With GGA-PBEsol, we obtain for orthorhombic CrWN2 [Pmm2, No. 25] a density of states within about 0.2 eV of the Fermi level of 0.615 states/eV per atom and a mean Fermi velocity of 3.412 10⁵ m/s. Calculations on tetragonal BaGa3Si [I4mm, No. 107] with r²SCAN yield a volume of 21.9 Å³/atom. Calculations on SnSi2Ge3 [I-4m2] with GFN1-xTB (tight binding) yield a bulk modulus of 73 GPa. With PET-OMAD-S (machine-learned potential), we obtain for tetragonal Pb4S2SeTe [P4mm, No. 99] (+4.5% uniaxial strain parallel to [100]) a volume of 28.9 Å³/atom. With HSE06+BSE, we obtain for hexagonal Ca2SrBr6 [P-62m, No. 189] a refractive index at 589 nm with excitons of 2.108. With GGA-PBEsol, we obtain for tetragonal Ba4Ga4Al3Si [I-42m, No. 121] a volume of 26.6 Å³/atom. With vdW-DF2, we obtain for orthorhombic V4C3 [Cmmm, No. 65] a density of states within about 0.2 eV of the Fermi level of 0.612 states/eV per atom. Calculations on MgCdZnS3 [R3m] with mBEEF yield an electron effective mass of 0.24 m_e. Calculations on monoclinic ZnN6 [P21/c, No. 14] (ε_biax = +0.5% in the (100) plane) with r²SCAN+D3(BJ) yield a volume of 13.6 Å³/atom. Calculations on monoclinic LuScCCl2 [P2/m, No. 10] with r²SCAN+D3(BJ) yield a mean distance from Lu to its 6 nearest neighbours of 2.527 Å and a mean distance from Sc to its 6 nearest neighbours of 2.492 Å. Calculations on trigonal TiZrPtSe6 [P312, No. 149] with DFT-LDA (remark: doubtful: the gap is so narrow that the bands may be crossed or inverted) yield a calculated band gap of 0.13 eV. Calculations on monoclinic InAl2SeS2 [C2/m, No. 12] with rVV10 yield an electron effective mass of 0.33 m_e. Calculations on orthorhombic Ta3NbRh4In2 [Amm2, No. 38] with r²SCAN+rVV10 yield a density of states within about 0.4 eV of the Fermi level of 0.667 states/eV per atom. Calculations on rhombohedral Hf2BTe [R-3m, No. 166] with r²SCAN yield a calculated band gap of 0.00 eV. Calculations on monoclinic ordered InSb0.75P0.25 [Cm, No. 8] with r²SCAN yield a formation energy of -0.23 eV/atom. Calculations on H2InBr5 [P1] with r²SCAN+D3(BJ) yield a calculated band gap of 3.26 eV. With PET-MAD-S 1.6 (machine-learned potential), we obtain for rhombohedral Zr2VMo2 [R-3m, No. 166] a lowest optical phonon at the zone centre (negative if imaginary) of 142.5 cm⁻¹. Calculations on rhombohedral MgSnSe2 [R-3m, No. 166] with MS-B86bl yield a formation energy of -0.75 eV/atom. With GGA-PBEsol, we obtain for orthorhombic Ag2PbSiS2Se2 [Fmm2, No. 42] a bulk modulus of 50 GPa. Calculations on rhombohedral potassium niobate [R3m, No. 160] (ε_biax = +0.5% in the (10-10) plane) with r²SCAN yield a volume of 13.1 Å³/atom. As measured, unstrained KNbO3 (P4mm) has a volume of 12.98 Å³/atom (diffraction). With r²SCAN, we obtain for tetragonal Ti3Cu2 [I4/mmm, No. 139] a lattice constant a of 3.079 Å, a lattice constant c of 15.54 Å, a density of 6.103 g/cm³, a mean distance to the nearest neighbour of 2.622 Å, a shortest distance from Cu to its first shell of neighbours of 2.529 Å and a longest distance from Cu to its first shell of neighbours of 3.241 Å. With evGW@r²SCAN, we obtain for Mn2GeSe4 [I-42m] a calculated smallest direct gap of 2.755 eV. Calculations on orthorhombic HfNi5 [Cmmm, No. 65] (ε_biax = -1.5% in the (100) plane) with PET-OMAD-S (machine-learned potential) yield a volume of 11.6 Å³/atom. With WC, we obtain for Mn2CoAl [F-43m] (+3% shear strain between [110] and [001]) (remark: doubtful: the run may have ended in a false, metastable or unconverged electronic or spin state) a largest spin moment on one atom of 3.182 μB.